DFT results

* RbMoSbO$_6$ [Ima2]: DFT (r2SCAN) computed E$_{gap}$ 2.89 eV
* LaAuO$_2$ [P6$_3$/mmc]: hybrid DFT (HSE06) computed E$_{gap}$ 3.74 eV
* uranyl fluoride [R$\bar{3}$m]: HSE06+D3 computed E$_{gap}$ 5.11 eV
* CuInSnS$_4$ thiospinel [Imma]: DD-r2SCANH with spin-orbit coupling computed E$_{gap}$ 1.31 eV [observed: CuInSnS4 (alloy, Fd-3m): band gap 1.58 eV (80 K, photoluminescence)]
* Mg$_3$In$_2$Se$_6$ [R3]: DFT (r2SCAN) computed E$_{gap}$ 1.53 eV
* Cu9In11Se20 [I-4]: hybrid DFT (HSE06) computed E$_{gap}$ 0.34 eV
* Ag$_2$HgSnTeSe$_3$ [Cm]: hybrid DFT (HSE06) computed E$_{gap}$ 0.31 eV
* Zr$_6$RuBi$_2$ [P$\bar{6}$2m]: DFT (r2SCAN) computed E$_{gap}$ 0.00 eV